First-principles data

| formula | symmetry | system | lab value | theory | result |
|---|---|---|---|---|---|
| LiMoO₂ | C2/m, No. 12 | - | - | r2SCAN+U | enthalpy of formation -2.06 eV per atom |
| Mg₃Rh | P6₃cm, No. 185 | - | volume = 18.62 Å³/atom (diffraction) | r²SCAN | cell volume per atom 18.4 A^3/atom |
| Ca₃V₂O₈ | C2/m, No. 12 | - | - | r²SCAN | separation between the self-trapped electron level and the bottom of the conduction band 2.01 eV; energy gain on self-trapping of an excess electron 0.84 eV |
| ZrTi₂Ga | Amm2, No. 38 | - | - | r²SCAN | mass per unit volume 5.85 g/cm³; E_coh per atom 4.80 eV per atom; DOS(EF) 0.726 per eV per atom |
| SiO₂ of CHA topology incorporating 1 NH linkers | - | - | - | Our DFT code (PBE-D3) | static dielectric constant 2.95; binding energy of H₂O 47.6 kJ/mol; volumetric mass density 1.49 g/cm³ |
| CaAu | Pnma | (101) surface | - | GGA-PBE | surface formation energy 0.67 J m-2 |
| Rb₃BiBr₆ | R3̄, No. 148 | - | - | r2SCAN+rVV10 | cell volume per atom 40.7 A^3/atom |
| LiPt₂(111) | Fd3̄m, No. 227 | - | - | GGA-PBE | work function 4.14 eV |
| Cu/Ru(0001) at −1.5% strain, 230 °C, 3 Pa | - | - | - | VASP (RPBE) | minimum exchange energy with the second layer 1.30 eV; activation energy for O + H 1.02 eV; log10(time to clean [s]) 0.99 |
| CrB-type WB(010) | - | - | - | RPBE | H adsorption energy (RPBE) -0.41 eV |
| monoclinic ferroelectric Sn₂P₂S₆ | - | - | volume = 22.86 Å³/atom (diffraction) | r2SCAN+rVV10 | cell volume per atom 23.4 A^3/atom |
| NbCu2P2 | P-3m1 | - | - | LDA | mass per unit volume 6.75 g/cm³; DOS(EF) 0.57 per eV per atom |
| hexagonal delafossite YCuO₂ | - | - | - | PET-OMat, on slabs that it relaxed and DFT didn't | area-weighted surface energy ⟨γ⟩ from the Wulff construction (MLIP-relaxed slabs, no DFT relaxation) 0.89 J m-2; fraction of the equilibrium crystal shape covered by its dominant {hkl} family, from slabs relaxed only with a machine-learning potential 53 %; equilibrium crystal shape (ECS) flatness with MLFF-only slab relaxation 1; Wulff shape elongation (slabs relaxed with an MLIP only) 1.85; Wulff shape sphericity from slabs relaxed only with a machine-learned potential 0.89 |
| NbIO₆ | P312, No. 149 | - | - | HSE | computed direct band gap 3.14 eV |
| UO2Br2 | R-3m | - | - | r2SCAN+rVV10 | magnetic moment 0.00 μ_B/atom |
| Pb₃Ta₂Nb₂O₁₃ | Cm, No. 8 | substitutional Tl impurity at the Pb site | - | the study of a defect (r2SCAN, against HSE06's band edges, with one trapped carrier's self-interaction removed) | mid-gap defect formation energy in the most favourable chemical-potential limit 0.18 eV; acceptor PL peak energy 2.14 eV; classical capture barrier 1.58 eV |